Q: What does PET-OMAD-S (machine-learned potential) give for hexagonal-diamond Ge in P63/mmc (at 1.5 GPa)?
A: The average volume per atom is 22.3 Å³ per atom.
As measured, Ge (Fd-3m) at ambient pressure has a volume of 22.63 Å³/atom (298 K, diffraction).